Simulation summary

Zn₂RuY₃ (#123) by BEEF-vdW -> volume 22 Å³/atom
Co3PtN (Pm-3m) by r2SCAN+SOC -> density of states within about 0.2 eV of the Fermi level 0.815 states/eV per atom, largest spin moment on one atom 1.763 μB, largest orbital moment on one atom, in size 0.097 μB
Sn7S2Se2Te3 (R-3m) by DFT-PBEsol -> formation energy -0.4 eV/atom
Cs₂SeI₄ (#139) by CHGNet 0.3.0+D3(BJ) (machine-learned potential) -> lowest optical phonon at the zone centre (negative if imaginary) -29.36 cm⁻¹
LiO (#136) by DD-RSH-CAM -> computed smallest direct gap 9.135 eV, median energy of the optical transitions 15.31 eV [expt.: LiO (P63/mmc): optical gap 3.0 eV (powder, 295 K, UV/Vis diffuse reflectance)]
CaLi₂OTe (#123) by DFT-PBEsol -> static dielectric constant 24
BeCd4Se3Te2 (Imm2), at 1 GPa by DFT-HSE06 -> volume 28 Å³/atom
Ga₄Pd₄Nb₃Zr (#8) by DFT-PBEsol -> longitudinal speed of sound in a polycrystal 5.301 km/s, transverse speed of sound in a polycrystal 2.713 km/s, elastic Debye temperature 362.8 K
Zn₃PbSSe₃ (#25) by DFT-PBEsol (remark: doubtful) -> hole mass (harmonic mean over directions) 0.673 m_e
InGa5ScN7 (R3m) by PET-MAD-S 1.6 (machine-learned potential) -> formation energy -0.7 eV/atom
MgLa2 (Cmcm), +0.5% biaxial strain in the (001) plane by DFT-r2SCAN -> lowest optical phonon at the zone centre (negative if imaginary) 27.24 cm⁻¹
Mg3Ga2O6 (R3m) by DFT-r2SCAN -> density 4.218 g/cm³, mean distance to the nearest neighbour 1.950 Å, lattice constant a 3.216 Å, lattice constant c 40.67 Å, mean distance from the Ga site to its first shell of neighbours 2.002 Å
Al₃Mn₂Hf₂ (#191) by r2SCAN+rVV10 (remark: not the ground state) -> formation energy -0.2 eV/atom
Ni₅Pt (#65), at the lattice parameters of CoNi₅ by DFT (LDA) -> magnetic moment 0.5 μB/atom
ZnAg₃Sc₂Mg₂ (#115) by DFT-r2SCAN -> resistivity at 300 K 18 μΩ cm
TaZrC (P3m1) by DFT-HSE06 -> computed band gap 0.0 eV
Ta4AlGe (I422) by HSEsol+SOC -> volume 17 Å³/atom
Hg₆CdTe₇ (#160) by DFT (LDA) -> volume 34 Å³/atom
ZrTeHBr (R3m) by r2SCAN+D3(BJ) -> lattice constant a 3.673 Å, lattice constant c 21.65 Å, density 5.902 g/cm³, mean distance to the nearest neighbour 2.491 Å
NiB (Cmcm), -4.5% uniaxial strain along [010], other dimensions held by DFT-r2SCAN -> density of states within about 0.2 eV of the Fermi level 0.271 states/eV per atom, mean Fermi velocity 4.753 10⁵ m/s, energy relative to the unstrained cell 29.67 meV/atom, uniaxial stress, positive in tension -28.58 GPa
Zr2Nb2SnGe (Cmcm) by HLE17 -> density of states within about 0.4 eV of the Fermi level 0.645 states/eV per atom
AlRhMo₂ (#47) by HISS -> computed band gap 0.0 eV
Sr2ScNbO6 (Fm-3m) by DFT-HSE06 -> computed band gap 4.3 eV
Ba₂Te₂SeS (#1), +2.4% biaxial strain parallel to (001) by vdW-DF -> volume 40 Å³/atom